YAlBN3 (Cmcm, orthorhombic) | rev-vdW-DF2 | volume 11.0 Å³ per atom
CsBa2AsBr2 (P-6m2, hexagonal) | r²SCAN | volume 41.4 Å³ per atom
Fe3Pt4Ni5 (Pmmm, orthorhombic), +1.2% uniaxial strain along [001] | MACE-MPA-0 (machine-learned potential) | volume 13.0 Å³ per atom
PdAu (R-3m, rhombohedral) | PET-MAD-S 1.6 (machine-learned potential) | volume 16.3 Å³ per atom
geikielite (magnesium metatitanate) (R-3, rhombohedral), +2% biaxial strain in the (0001) plane | PBE | volume 10.8 Å³ per atom; vs experimental value: unstrained MgTiO3 (R-3): volume 10.25 Å³/atom (diffraction)
hafnium mononitride (HfN) (P6_3/mmc, hexagonal) | PBE | volume 11.6 Å³ per atom; vs experimental value: HfN (Fm-3m): volume 11.53 Å³/atom (diffraction)
galaxite (manganese aluminum oxide) | r²SCAN | volume 9.9 Å³ per atom
alpha-GeTe (R3m) | rev-vdW-DF2 | volume 27.6 Å³ per atom; vs experimental value: GeTe (Fm-3m): volume 27.16 Å³/atom (diffraction)
cubic rubidium lead triiodide | SevenNet-l3i5 (machine-learned potential) | volume 51.4 Å³ per atom
Cr3Si-type Nb3Rh, +0.8% biaxial strain in the (001) plane | PET-OMAD-S (machine-learned potential) | volume 16.9 Å³ per atom; vs experimental value: unstrained Nb3Rh (Pm-3n): volume 16.73 Å³/atom (diffraction)
Ga7InAs8 (Pm, monoclinic) | PBEsol | volume 23.3 Å³ per atom
Cd3STe2 (Cm, monoclinic), -2.4% biaxial strain in the (001) plane | PET-OMAD-S (machine-learned potential) | volume 30.0 Å³ per atom
SnGeSi3 (R3m, rhombohedral), -1% biaxial strain in the (0001) plane | PBE | volume 23.7 Å³ per atom
Ga2AsSb (R3m, rhombohedral), +1.5% uniaxial strain along [0001] | CHGNet 0.3.0 (machine-learned potential) | volume 26.7 Å³ per atom
Pb3S2Te (Cmcm, orthorhombic) | r²SCAN+rVV10 | volume 29.0 Å³ per atom
yttrium(III) chloride (YCl3) (C2/m, monoclinic) | PBE+D3(BJ) | volume 29.9 Å³ per atom; vs experimental value: volume 31.05 Å³/atom (diffraction)
HgZnSeTe (R3m, rhombohedral) | PBE | volume 29.9 Å³ per atom
Fe3OF5 (C2/m, monoclinic) | PBE+U | volume 12.3 Å³ per atom
SnSbBr (P3m1) | PBE+D3(BJ) | volume 31.2 Å³ per atom
MoSi2-type Au2Al | LAK | volume 17.2 Å³ per atom
Au2PbPSb (Amm2, orthorhombic), +2.4% uniaxial strain along [010] | PBEsol | volume 25.6 Å³ per atom
TmMn2C2 (Fddd, orthorhombic) | PBE | volume 11.3 Å³ per atom
MgSnZn2O4 (Cm, monoclinic) | PBEsol | volume 13.1 Å³ per atom
Mn5CuSe6 (R-3, rhombohedral) | MACE-MPA-0 (machine-learned potential) (remark: not the ground state) | volume 19.7 Å³ per atom